DFT results

## cubic Rb2SiF6 in Fm-3m, +1% uniaxial strain along [001], other dimensions held
DFT-r2SCAN results
computed smallest direct gap: 8.218 eV

## tetragonal ZrSnC₂ in #115
HSE06@PBE results
computed smallest direct gap: 1.675 eV

## monoclinic NaMgAlO₃ in #15
DFT-PBEsol results
computed smallest direct gap: 2.559 eV

## tetragonal MgSnO₂ in #99
HSE06@PBE results
computed smallest direct gap: 2.793 eV

## monoclinic GaAl₄As₅ in #8
HSE06@PBE results
computed smallest direct gap: 2.404 eV

## tetragonal InAlP₂ in #115, -1.5% (001) biaxial strain, out-of-plane dimension fixed
PBEsol0 results
remark: doubtful: the step to a band edge, which was taken from another method's bands, may not hold here
computed smallest direct gap: 3.167 eV
experiment: Al0.5In0.5P (alloy, F-43m): smallest direct gap 2.69 eV (film, 5 K)

## Zn2SiO4 in I-42d
DFT-PBEsol results
computed smallest direct gap: 2.620 eV
experiment: Zn2SiO4 (willemite, R-3): band gap 5.4 eV

## rhombohedral InFeO₃ in #148
revTPSS results
computed smallest direct gap: 1.123 eV

## cubic Cs₂RbAsBr₆ in #225
LAK results
computed smallest direct gap: 3.232 eV

## trigonal strontium zinc oxide (SrZnO₂) in #156, at 0.5 GPa
HSE06@PBE results
computed smallest direct gap: 2.781 eV
experiment: SrZnO2 (Pnma): band gap 3.95 eV (nanostructure, optical absorption edge)

## rhombohedral BaSrHf₂O₆ in #160, in the unit cell of BaSrTi₂O₆
DFT-HSE06 results
computed smallest direct gap: 5.482 eV

## Zn2GaIn3O8 in R-3m, -1.2% biaxial strain in the (0001) plane
HSE06@PBE results
computed smallest direct gap: 3.108 eV

## tetragonal Ba₂TiPbO₆ in #123
DFT-HSE06 results
computed smallest direct gap: 2.380 eV

## trigonal K₂Li₂TeSe₃ in #156, at 0.5 GPa
PBEsol+D3 results
computed smallest direct gap: 0.435 eV

## tetragonal lanthanum niobate
DFT-HSE06 results
computed smallest direct gap: 5.780 eV
experiment: LaNbO4 (C2/c): optical gap 4.35 eV (from a fit that allows for excitons, at an unstated temperature, by diffuse reflectance, on a powder)

## monoclinic GaAlS₃ in #8
WC results
computed smallest direct gap: 1.284 eV

## hexagonal AlBN₂ in #187
DFT (LDA) results
computed smallest direct gap: 2.291 eV

## rhombohedral PbSnSSe in #160, +2% (0001) biaxial strain, out-of-plane dimension fixed
optB88-vdW results
computed smallest direct gap: 0.471 eV

## rock-salt KCl in Fm-3m, at 2 GPa
GW (G0W0@LDA) results
computed smallest direct gap: 8.380 eV
experiment: KCl (Fm-3m) at ambient pressure: band gap 8.7 eV

## W2MoO9 in Cmmm, +0.8% uniaxial strain along [001]
DFT-PBE results
computed smallest direct gap: 1.018 eV

## Al2GaP2As in P3m1, -1% uniaxial strain along [11-20]
HSE06@PBE results
computed smallest direct gap: 2.320 eV

## Ca2ZnO2Cl2 in I4/mmm, at 15 GPa
PBE0@PBE results
computed smallest direct gap: 6.268 eV

## orthorhombic Sr₂SnTiO₆ in #25
DFT-PBEsol results
computed smallest direct gap: 2.775 eV

## V₂MoO₈, atomically thin sheet
DFT-HSE06 results
computed smallest direct gap: 3.080 eV